Simulation summary

formula & space group & case & experimental value & functional & remark & highest optical phonon frequency at Γ [1/cm] \\
\hline
TaPt & P4/nmm, No. 129 & +1.5% biaxial strain parallel to (100) & - & HSE06 & without LO-TO splitting & 189 \\
Sc2ZrIn & Pmm2, No. 25 & - & - & PET-OMat-S (machine-learned potential) & without LO-TO splitting & 210 \\
K2TaSCl5 & I4mm & - & - & r²SCAN & without LO-TO splitting & 476 \\
Re3Si4 & I4/mmm, No. 139 & - & - & GGA-PBEsol & without LO-TO splitting & 434 \\
CsInSe2 & I-4m2 & - & - & MACE-MPA-0 (machine-learned potential) & without LO-TO splitting & 187 \\
HfCuSi2 & P4/nmm, No. 129 & +1.2% biaxial strain parallel to (001) & - & HSE06 & without LO-TO splitting & 346 \\
Hf2AlSiGe & Imm2, No. 44 & - & - & GGA-PBEsol & without LO-TO splitting & 427 \\
Pd2InTi & P4/mmm, No. 123 & - & - & GGA-PBEsol & without LO-TO splitting & 238 \\
zincblende boron phosphide & - & - & highest zone-centre phonon = 794 cm⁻¹ (zinc blende, 300 K, Raman scattering) & AM05 & without LO-TO splitting & 829 \\
ZnO2 (zinc peroxide) & Pa-3, No. 205 & +3% biaxial strain parallel to (001), zero out-of-plane strain & - & r²SCAN & without LO-TO splitting & 852 \\
Na2Hf2O5 & C2/m, No. 12 & - & - & r²SCAN & without LO-TO splitting & 815 \\
GaNbO4 (gallium niobate) & F-43m, No. 216 & - & - & WC & without LO-TO splitting & 1006 \\
ScLiZnAl & F-43m & - & - & GGA-PBEsol & without LO-TO splitting & 410 \\
Ni2Co3Pd & P-6m2, No. 187 & - & - & r²SCAN & without LO-TO splitting & 291 \\
NiSb2 (nickel diantimonide) & Fm-3m, No. 225 & at the lattice parameters of PtSb2 & - & GGA-PBEsol & without LO-TO splitting & 103 \\
HgSnN2 & I-42d, No. 122 & - & - & GGA-PBEsol & without LO-TO splitting & 652 \\
Pt2Mo-type VNi2 & Immm, No. 71 & -0.8% biaxial strain parallel to (001) & - & r²SCAN & without LO-TO splitting & 287 \\
AgZn2Al & Pmmn, No. 59 & - & - & PET-OMAD-S (machine-learned potential) & without LO-TO splitting & 262 \\
Hg2SnPbP4 & I-4 & - & - & r²SCAN & without LO-TO splitting & 328 \\
CuNiSi4 & R-3m, No. 166 & - & - & HSE06 & without LO-TO splitting & 352 \\
CdZnSi2SbP3 & P1, No. 1 & P = 2 GPa & - & MACE-MPA-0 (machine-learned potential) & without LO-TO splitting & 435 \\
AgInTe2 (silver indium telluride) & I-42d, No. 122 & - & highest zone-centre phonon = 168 cm⁻¹ (far-infrared reflectivity) & r²SCAN & without LO-TO splitting & 164 \\
MgLa2HfO6 & R-3, No. 148 & - & - & r²SCAN+D3(BJ) & without LO-TO splitting & 727 \\
Li3RhO4 & Cmmm & - & - & SevenNet-l3i5 (machine-learned potential) & not the ground state; without LO-TO splitting & 612 \\